DFT results

DFT (PBEsol) run on NiPt [Pm-3m] finished: ΔEf = -0.01 eV/atom [measured: NiPt (P4/mmm): formation enthalpy -19 kJ/mol (298 K, calorimetry)]
rSCAN run on perovskite SrCoO3, biaxially strained by -3% in the (001) plane, cell otherwise fixed finished: net spin moment = 0.53 Bohr magnetons per atom [measured: SrCoO3 (Pm-3m): net moment 0.5 μB/atom (on a bulk sample)]
vdW-DF-cx run on alpha-PbF2, (001) plane strained biaxially by +2.4% finished: computed minimum direct energy gap = 4.510 eV [measured: unstrained PbF2 (CaF2 type, Fm-3m): band gap 5.0 eV (approximate)]
WC run on Heusler MnCo2Sb [Fm-3m] finished: average Fermi velocity = 3.620 10⁵ m/s, maximum atom-resolved spin moment = 3.327 μ_B
DFT (PBE) run on Y3Sc2InN6 [P3m1], (0001) plane strained biaxially by +1% finished: me* = 0.33 m_0
GFN1-xTB (tight binding) run on SiGe [P-6m2], (10-10) plane strained biaxially by +2.4% finished: computed band gap Eg = 0.00 eV [measured: Si0.5Ge0.5 (alloy, amorphous): optical gap 1.43 eV (film, hydrogenated a-Si,Ge:H, about 50 at.% Ge, magnetron sputtered, Tauc plot)]
MACE-MPA-0 (machine-learned potential) run on SnSi4C5 [Imm2], -0.5% biaxial strain in the (001) plane finished: mean atomic volume = 11.5 Å^3/atom
PET-OMAD-S (machine-learned potential) run on Tl6NbAsSe8 [P-43m], (001) plane strained biaxially by -3% finished: E_strained − E_unstrained = 7.518 meV per atom, mean in-plane stress σ∥ (positive = tensile) = -1.503 GPa
DFT (PBE) run on KScO2 [R-3m] (remark: without LO-TO splitting) finished: highest phonon wavenumber at q = 0 (without LO–TO splitting) = 507 cm⁻¹
SevenNet-l3i5 (machine-learned potential) run on KNa2AsO4 [I-42m], on the lattice of KAg2AsO4 finished: c44 = 21.23 GPa, polycrystalline Poisson's ratio ν (Hill average) = 0.257, aggregate compressional wave velocity VP = 4.581 km s⁻¹, polycrystalline shear wave velocity = 2.620 km s⁻¹, elastic Debye temperature θD = 342.3 K
PET-OMat-S (machine-learned potential) run on CeCu3GaAl [P2/m], biaxially strained by +2.4% in the (010) plane, cell otherwise fixed finished: E_strained − E_unstrained = 11.26 meV per atom, mean in-plane stress σ∥ (positive = tensile) = 4.295 GPa
DFT-LDA run on LiLa4CuO8 [Cmmm], [100] axis strained uniaxially by +0.8% finished: mean atomic volume = 12.5 Å^3/atom [measured: unstrained LiLa4CuO8 (Cmmm): volume 12.96 Å³/atom (diffraction)]
r2SCAN meta-GGA run on Sn2CGe [R3m] finished: mean atomic volume = 22.1 Å^3/atom
DFT (PBE) run on HfSiO4 [Ima2], +0.5% uniaxial strain along [100] finished: mean atomic volume = 25.5 Å^3/atom [measured: unstrained HfSiO4 (I41/amd): volume 10.73 Å³/atom (diffraction)]
r2SCAN meta-GGA run on MnS2 [R-3m] (remark: doubtful: it includes the strain energy of another functional's geometry) finished: ΔEf = -0.75 eV/atom [measured: MnS2 (Pa-3): formation enthalpy -53.5 kcal/mol (298 K)]
MACE-MPA-0 (machine-learned potential) run on CoRh [P-6m2] (remark: without LO-TO splitting) finished: highest phonon wavenumber at q = 0 (without LO–TO splitting) = 259 cm⁻¹
DFT (PBEsol) run on CoNi2Cu [C2/m], (001) plane strained biaxially by -1% finished: DOS within ~0.2 eV of EF = 1.057 states/eV per atom, average Fermi velocity = 2.595 10⁵ m/s, spin polarization P close to the Fermi level = -67.61 %, maximum atom-resolved spin moment = 1.652 μ_B, E_strained − E_unstrained = 2.367 meV per atom, mean in-plane stress σ∥ (positive = tensile) = -3.540 GPa
DFT (PBE) run on PbCaRu2O6 [I-42m], [100] axis strained uniaxially by -1% finished: cell length c = 8.050 Å, D_calc = 7.472 g/cm3, nearest-neighbor distance averaged over all atoms = 2.100 Å, shortest bond length from O to its first coordination sphere = 2.000 Å, maximum first-shell O–neighbour separation r_max = 2.013 Å, mean ε_trans = 0.338 %
PBE0@PBE run on Zn2Sn3O8 [C2/m], P = 3 GPa finished: computed minimum direct energy gap = 4.076 eV
DFT-LDA run on rutile MgF2 [P42/mnm], relaxed from the rutile structure finished: cell length a = 4.549 Å, cell length c = 3.011 Å, D_calc = 3.321 g/cm3, nearest-neighbor distance averaged over all atoms = 1.949 Å, min. NN distance for Mg = 1.949 Å [measured: a = 4.621 Å (tetragonal), density 3.148 g/cm³ (sellaite, artificial material)]
DFT (PBE) run on Cd2SeTe [R3m], -1% biaxial strain in the (0001) plane finished: cell length a = 4.487 Å, cell length c = 22.38 Å, D_calc = 5.507 g/cm3, nearest-neighbor distance averaged over all atoms = 2.721 Å, shortest bond length from Cd to its first coordination sphere = 2.676 Å, maximum first-shell Cd–neighbour separation r_max = 2.859 Å
PBE+U run on NaPbFe2F9 [C2/c] finished: maximum atom-resolved spin moment = 4.420 μ_B
WC run on Au5Sb [R32], (0001) plane strained biaxially by -1.6% finished: DOS within ~0.2 eV of EF = 0.360 states/eV per atom
SevenNet-l3i5 (machine-learned potential) run on PdNiAg2Sn4 [P-3m1] finished: bulk modulus = 71 GPa
DFT (PBEsol) run on AlN [Fm-3m], (111) plane strained biaxially by +2% finished: mean atomic volume = 8.6 Å^3/atom [measured: unstrained AlN (P63mc): volume 10.43 Å³/atom (diffraction)]
DFT (PBE) run on CsAu3Se2 [P-3m1] finished: D_calc = 7.048 g/cm3, nearest-neighbor distance averaged over all atoms = 2.711 Å, cell length a = 6.483 Å, cell length c = 5.708 Å, mean bond length between the Cs site and its 18 nearest neighbours = 4.195 Å [measured: a = 6.281 Å (single crystal, single-crystal diffraction)]
PBE+D3(BJ) run on ZrSnS2Se2 [Pm], (100) plane strained biaxially by +2.4% finished: mean atomic volume = 24.3 Å^3/atom
DFT (PBE) run on NdCd [Pm-3m] finished: DOS within ~0.2 eV of EF = 1.839 states/eV per atom, average Fermi velocity = 2.190 10⁵ m/s, spin polarization P close to the Fermi level = 69.61 %, maximum atom-resolved spin moment = 3.796 μ_B
DFT (PBE) run on calcite-type ScBO3 [R-3c], P = 6 GPa finished: (V − V0)/V0 = -3.525 %
WC run on AgGaSeS [I212121] finished: harmonic mean of the directional hole effective masses = 0.258 m_0
PBE+D3(BJ) run on HfZrSe4 [P-3m1] (remark: without LO-TO splitting) finished: highest phonon wavenumber at q = 0 (without LO–TO splitting) = 259 cm⁻¹
DFT (PBE) run on SnCu [R-3m] finished: mean atomic volume = 19.9 Å^3/atom [measured: SnCu (P63/mmc): volume 19.33 Å³/atom (diffraction)]